First-principles data

Within BEEF-vdW, 1T''-vanadium ditelluride (remark: doubtful: it includes the strain energy of another functional's geometry) is found to have a formation energy of -0.28 eV/atom.
Within DFT-HSE06, Y3ScGeBiS2 in Pm is found to have a formation energy of -1.55 eV/atom.
Within RPA@r2SCAN, tetragonal Ti$_3$NiRh$_2$ in P4/mmm, no. 123 is found to have a formation energy of -0.61 eV/atom.
Within DFT-r2SCAN, orthorhombic RuNi$_3$Cu$_4$ in Cmm2, no. 35 is found to have a formation energy of 0.14 eV/atom.
tetragonal NiAu$_7$ in I4/mmm, no. 139 was studied in SevenNet-0 (machine-learned potential) (remark: doubtful), where its formation energy equals 0.07 eV/atom.
Within optB88-vdW, Ni3GeTe2 in P63/mmc (remark: doubtful: it includes the strain energy of another functional's geometry) is found to have a formation energy of -0.12 eV/atom.
Within PET-OMAD-S (machine-learned potential), orthorhombic MgZn$_3$Se$_3$Te in Imm2, no. 44 is found to have a formation energy of -0.70 eV/atom.
Within WC, ZnHg3STe3 in Pmm2 (remark: doubtful: it includes the strain energy of another functional's geometry) is found to have a formation energy of -0.23 eV/atom.
Within PET-OMat-S (machine-learned potential), tetragonal Zr$_4$TaN$_4$ in I4/m, no. 87 is found to have a formation energy of -1.54 eV/atom.
Within DFT-r2SCAN, YSc2InN in P4/mmm is found to have a formation energy of -1.24 eV/atom.
WNbTe4 in Cmm2 was studied in r2SCAN+rVV10, where its formation energy equals -0.29 eV/atom.
Within PBEsol+D3, Ga2Al2P3Sb in Cm is found to have a formation energy of -0.36 eV/atom.
Within DFT-r2SCAN, tetragonal AmO$_2$ (americium dioxide) in I4$_1$/amd, no. 141 is found to have a formation energy of -3.03 eV/atom. Experiment gives AmO2 (Fm-3m) a formation enthalpy of -932.3 kJ/mol (298 K, solution calorimetry).
YGeTaO6 in P-31c was studied in DFT-PBEsol, where its formation energy equals -2.78 eV/atom.
rhombohedral Rb$_3$K$_2$LiBi$_2$ in R$\bar{3}$m, no. 166 was studied in DFT-r2SCAN, where its formation energy equals -0.52 eV/atom.
trigonal Ti$_3$MoAl$_2$ in P$\bar{3}$m1, no. 164 was studied in MS-PBEl (remark: doubtful: it includes the strain energy of another functional's geometry), where its formation energy equals -0.38 eV/atom.
trigonal Sn$_3$As$_2$Se$_6$ in P$\bar{3}$, no. 147 was studied in DFT-r2SCAN, where its formation energy equals -0.23 eV/atom.
orthorhombic TiCo$_3$Ni$_2$ in Amm2, no. 38 was studied in PET-OMat-S (machine-learned potential), where its formation energy equals -0.08 eV/atom.
Within DFT-HSE06, trigonal PbGe$_{14}$Si in P3m1, no. 156 (remark: doubtful: it includes the strain energy of another functional's geometry) is found to have a formation energy of 0.08 eV/atom.
Within DFT-HSE06, monoclinic CrIBr$_2$ in C2, no. 5 (FM spin arrangement) (remark: doubtful: it includes the strain energy of another functional's geometry) is found to have a formation energy of -1.02 eV/atom. As measured, CrIBr2 (phase not stated) has a formation enthalpy of -79 kcal/mol (298 K).
Within DFT-HSE06, monoclinic Y$_2$Sc$_3$GaN$_6$ in Pm, no. 6 is found to have a formation energy of -1.62 eV/atom.
rhombohedral Nb$_2$Co$_3$Mo in R$\bar{3}$m, no. 166 was studied in DFT-HSE06, where its formation energy equals 0.29 eV/atom.
orthorhombic Cu$_4$Zn$_2$SiGeS$_4$Te$_4$ in Amm2, no. 38 was studied in MACE-MPA-0 (machine-learned potential), where its formation energy equals -0.31 eV/atom.
Within SevenNet-0 (machine-learned potential), tetragonal Ti$_4$FeCo$_3$ in P4/mmm, no. 123 is found to have a formation energy of -0.47 eV/atom.
Within DFT-PBEsol, orthorhombic MgZnO$_2$ in Pmmn, no. 59 is found to have a formation energy of -2.11 eV/atom.
tetragonal Ti$_3$NbRu$_3$Co in P4mm, no. 99 was studied in DFT-HSE06 (remark: doubtful: it includes the strain energy of another functional's geometry), where its formation energy equals -0.79 eV/atom.
Within RPA@PBEsol, NbNiCo2 in P4/mmm (remark: doubtful: it includes the strain energy of another functional's geometry) is found to have a formation energy of -0.12 eV/atom.
Ti4CrN4 in I4/m was studied in DFT-r2SCAN, where its formation energy equals -1.62 eV/atom.
tetragonal Ni$_5$Co$_2$Sn in I4/mmm, no. 139 was studied in DFT (LDA) (remark: doubtful: it includes the strain energy of another functional's geometry), where its formation energy equals -0.06 eV/atom.
Hf2ZrSiSe8 in P-42m was studied in GAM, where its formation energy equals -0.43 eV/atom.
orthorhombic LuInO$_3$ in Cmc2$_1$, no. 36 was studied in rev-vdW-DF2, where its formation energy equals -2.66 eV/atom.
orthorhombic Mg$_3$ZnSeS$_2$Te in Fmm2, no. 42 was studied in DFT-HSE06, where its formation energy equals -1.23 eV/atom.